First-principles data

## body-centered cubic Mo
DFT (PBE) results
elastic constant C44: 101.1 GPa
Poisson's ratio (Hill average): 0.302
longitudinal speed of sound in a polycrystal: 6.453 km/s
transverse speed of sound in a polycrystal: 3.435 km/s
elastic Debye temperature: 455.4 K
measured: C44 = 109.2 GPa (single crystal, 273 K), Poisson's ratio = 0.305 (isotropic-solid value), longitudinal speed of sound = 6.29 km/s (293 K), transverse speed of sound = 3350 m/s, or 3.35 km/s (298 K), Debye temperature = 450 K (compiled low-temperature limit)

## Hf₅N₅O₂ (C2/m)
WC results
remark: doubtful: it includes the strain energy of another functional's geometry
formation energy: -2.45 eV/atom

## HfTiCN (P4/mmm), on the lattice of HfZrCN
DFT (PBEsol) results
mean distance to the nearest neighbour: 2.289 Å
mean distance from the Ti site to its 6 nearest neighbours: 2.291 Å

## SiGe5N8 (Pm)
HSE06 hybrid DFT results
computed band gap: 4.12 eV

## fluorite ZrO₂, at 16 gigapascals
rigid-ion Morse (force field) results
lowest optical phonon at the zone centre (negative if imaginary): 498.9 cm⁻¹

## Fe2PdNi (P4/mmm), -1.5% biaxial strain in the (001) plane
DFT (PBEsol) results
density of states within about 0.2 eV of the Fermi level: 0.616 states/eV per atom
spin polarisation near the Fermi level: -43.46 %
largest spin moment on one atom: 2.720 μB
energy relative to the unstrained cell: 5.971 meV/atom
mean in-plane stress, positive in tension: -5.073 GPa

## SnCs₂I₆ double perovskite, -3% equibiaxial strain in (001)
r2SCAN meta-GGA results
volume: 44.7 Å³/atom
measured: unstrained SnCs2I6 (Fm-3m): volume = 43.67 Å³/atom (293 K, diffraction)

## SnInLi₂ (Fm3̄m), at 2 gigapascals
DFT (PBEsol) results
volume: 18.2 Å³/atom

## Pt4S7Te (R3m)
DFT (PBEsol) results
remark: doubtful
hole mass (harmonic mean over directions): 1.197 m_e

## Na6Cl5I (Cmmm), +0.5% biaxial strain in the (001) plane
PET-MAD-S 1.6 (machine-learned potential) results
volume: 24.3 Å³/atom

## AlInO3 (R32)
DFT (PBEsol) results
remark: doubtful
hole mass (harmonic mean over directions): 1.691 m_e

## LaScO3 (P3m1)
PET-OMat-S (machine-learned potential) results
remark: without LO-TO splitting
highest zone-center phonon frequency: 578 cm-1